Crystal	Symmetry	Method	Result	experimental value
Bi6MnSe10	R-3m	r2SCAN+rVV10	cell volume per atom 27.9 Å3/atom	-
CaCdO2	P4/mmm	HSE06	theoretical minimum direct band gap 2.78 eV; bandgap calculated with spin–orbit coupling (SOC) 1.78 eV	Cd0.5Ca0.5O (alloy, Fm-3m): optical gap 2.83 eV
Zr2CoRu	P4/mmm	r2SCAN	compression modulus 161 GPa	-
La3AuGe2	Pnma	r2SCAN	density of states at the Fermi level 0.48 per eV per atom	-
Ba3Cu6Ga5	Immm	r2SCAN	Ga 4p orbital occupancy per atom 2.7; Ga 4p-band center vs. E_F (occupied states) -2.29 eV	-
La2Se2S	Cmc21	r2SCAN+rVV10 shifted to the HSE06 gap	RI (long-wavelength limit) 2.68; ion-clamped dielectric constant 7.16; refractive index at a wavelength of 589 nm 2.94; birefringence in the long-wavelength limit 0.072; refractive-index anisotropy at 589 nm 0.092; direct-transition absorption onset at α = 1 × 10⁴ cm⁻¹ 2.36 eV	-
Rh5Ga4Al	P4/mmm	r2SCAN	interband ε_2 at 3 eV 12; interband ε_2 at 5 eV 4.9	-
Ti4Fe3Co2	P-3m1	r2SCAN	interband ε_2 at 3 eV 22; interband ε_2 at 5 eV 9.7	-